DFT results

Task: estimate the r²SCANh result for MgTiO2 (space group R3m, #160).
Answer: volume 9.3 Å³/atom

Q: What does r²SCAN+rVV10 give for ordered In0.75Ga0.25Br (space group Pmma, #51)?
A: The volume is 30.8 Å³/atom.

Q: What does r²SCAN give for Y4CoC2O (space group P63/mmc, #194) (nonmagnetic calculation)?
A: The volume is 16.9 Å³/atom.

Q: What does GGA-PBE give for Li2CaGe (space group Fm-3m)?
A: The volume is 18.2 Å³/atom.

Task: estimate the HSE result for BaS2O7 (space group C2, #5).
Answer: volume 14.6 Å³/atom

Task: estimate the r²SCAN+rVV10 result for Cs2Hg2CdTe4 (space group Ibam, #72).
Answer: volume 38.3 Å³/atom

Q: What does r²SCAN+rVV10 give for Ga2ZrBr6 (space group P-3, #147)?
A: The volume is 31.1 Å³/atom.

Q: What does r²SCAN give for Lu3Os (space group Pnma, #62)?
A: The volume is 24.3 Å³/atom.

Task: estimate the GGA-PBE result for K3LiPd2O6 (space group C2/m, #12).
Answer: volume 12.9 Å³/atom

Q: What does r²SCAN give for AlWO4 (space group Pmmm)?
A: The volume is 10.2 Å³/atom.
Experimentally, AlWO4 (C2/m) has a volume of 9.78 Å³/atom (diffraction).

Task: estimate the r²SCAN result for hexagonal YPdAl (space group P-62m).
Answer: volume 19.9 Å³/atom

Task: estimate the r²SCAN result for U4BeSi3 (space group Cmc21, #36).
Answer: volume 18.1 Å³/atom

Q: What does r²SCAN+U give for CsFeO2 (space group P212121, #19)?
A: The volume is 18.7 Å³/atom.

Q: What does GGA-PBEsol give for Lu3Hf4Nb3O20 (space group P-1, #2)?
A: The volume is 11.4 Å³/atom.

Task: estimate the HSE result for zabuyelite (Li2CO3) (space group C2/c).
Answer: volume 9.8 Å³/atom
When it is measured, the volume is 9.74 Å³/atom (diffraction).

Task: estimate the r²SCAN+rVV10 result for RbHgBr3 (space group P4/mmm, #123).
Answer: volume 31.8 Å³/atom